Simulation summary

B2 IrAl (#221)
functional: PBE
lattice parameter along the a axis: 3.015 Å
lab value: a = 2.985 Å (B2)

Na2Be4(B2O5)(BO3)2 (#1)
functional: RPBE
theoretical E_g: 5.10 eV

h-terbium indate
functional: HSE06
remark: 4f levels left out
theoretical E_g: 3.56 eV

MgAgAs-type ErPdSb
functional: r2SCAN+D3
remark: 4f levels left out
theoretical E_g: 0.28 eV
lab value: band gap = 0.28 eV (polycrystal, Arrhenius slope of high-temperature resistivity)

polydymite (trinickel tetrasulfide)
functional: vdW-DF-cx
V/N: 14.6 Å^3/atom
lab value: volume = 16.05 Å³/atom (diffraction)

chalcopyrite cadmium tin diarsenide
functional: r2SCAN+D3
G (polycrystalline average): 25.8 GPa
E (polycrystalline average): 67.3 GPa
Poisson coefficient ν in the isotropic approximation: 0.305
second-order elastic constant C11: 79.8 GPa
second-order elastic constant C12: 46.4 GPa
second-order elastic constant C13: 47.0 GPa
lab value: Young's modulus = 75.3 GPa

dysprosium orthovanadate (#141)
functional: RPBE
V/N: 14.0 Å^3/atom
lab value: volume = 13.42 Å³/atom (diffraction)

manganese metagermanate (#61)
functional: BEEF-vdW
V/N: 12.9 Å^3/atom
lab value: volume = 12.07 Å³/atom (diffraction)

antifluorite Li2S (Fm-3m)
functional: LAK
formation energy from the elements: -1.51 eV atom⁻¹
lab value: formation enthalpy = -441.4 kJ/mol (298.15 K)

cubic cesium trichlorostannate (#221)
functional: PBE0
theoretical E_g: 1.95 eV
lab value: optical gap = 2.83 eV (at room temperature, by diffuse reflectance, on a powder)

manganese tantalum oxide (Mn3Ta2O8) (#88)
functional: PBE0
remark: in its own antiferromagnetic order
magnetic moment per atom: 0.00 μB per atom

cubic zirconium(IV) carbide
functional: MS2
G (polycrystalline average): 174 GPa
E (polycrystalline average): 419 GPa
Poisson coefficient ν in the isotropic approximation: 0.201
second-order elastic constant C11: 494 GPa
second-order elastic constant C12: 102 GPa
second-order elastic constant C13: 102 GPa
lab value: shear modulus = 172 GPa (single crystal, 298 K), Young's modulus = 402 GPa (nanoindentation), Poisson's ratio = 0.196, C11 = 472 GPa (rock salt, single crystal), C12 = 98.7 GPa (rock salt, single crystal)

Ti2AlN MAX phase
functional: HSE06+D3
formation energy from the elements: -1.33 eV atom⁻¹

yttrium cobalt boride (YCo3B2) (#191)
functional: r2SCAN+D3
v_L: 7.35 km/s
transverse elastic wave velocity: 4.38 km/s
characteristic Debye temperature Θ: 656 K
lab value: Debye temperature = 573 K (calorimetric, specific heat)

rock-salt ytterbium(II) sulfide (#225)
functional: LDA
remark: without LO-TO splitting
highest phonon wavenumber at q = 0 (without LO–TO splitting): 254 1/cm
lab value: zone-centre TO phonon = 195 cm⁻¹ (300 K)

rock-salt silver monobromide (#225)
functional: revPBE
G (polycrystalline average): 6.69 GPa
E (polycrystalline average): 18.7 GPa
Poisson coefficient ν in the isotropic approximation: 0.398
second-order elastic constant C11: 37.8 GPa
second-order elastic constant C12: 26.7 GPa
second-order elastic constant C13: 26.7 GPa
lab value: shear modulus = 8.8 GPa, Young's modulus = 24.7 GPa, Poisson's ratio = 0.397 (NaCl type, polycrystal, Voigt average from single-crystal elastic constants), C11 = 56 GPa (NaCl structure), C12 = 32.8 GPa (rock salt, single crystal)

paraelectric caesium dihydrogen phosphate
functional: r2SCAN
v_L: 3.41 km/s
transverse elastic wave velocity: 1.80 km/s
characteristic Debye temperature Θ: 234 K

LiGdF4 (I41/a)
functional: BLYP
V/N: 13.1 Å^3/atom

cyanospinel potassium cadmium cyanide
functional: revTPSS
G (polycrystalline average): 3.44 GPa
E (polycrystalline average): 9.51 GPa
Poisson coefficient ν in the isotropic approximation: 0.383
second-order elastic constant C11: 19.1 GPa
second-order elastic constant C12: 10.8 GPa
second-order elastic constant C13: 10.8 GPa

Heusler Rh2MnGe (Fm-3m)
functional: r2SCAN
spin magnetic moment μ_S on the rhodium atom: 0.55 μB
spin magnetic moment μ_S on the manganese atom: 3.87 μB

yttrium nickel carbide (YNiC2) (#38)
functional: r2SCAN+D3
formation energy from the elements: -0.45 eV atom⁻¹

wurtzite zinc monoxide (#186)
functional: PBE
remark: of the electrons alone, at long wavelengths
index of refraction: 2.29
birefringence δ: 0.0129
lab value: refractive index = 2.029 (wurtzite, 300 K, one of two principal indices), size of the birefringence = 0.016 (hexagonal, at 589 nm)

Ni3Sn-type lanthanum trialuminide
functional: PBE
formation energy from the elements: -0.45 eV atom⁻¹
lab value: formation enthalpy = -176 kJ/mol (powder, direct calorimetry)

rhombohedral potassium iodate
functional: r2SCAN
V/N: 17.9 Å^3/atom
lab value: KIO3 (P1): volume = 17.78 Å³/atom (diffraction)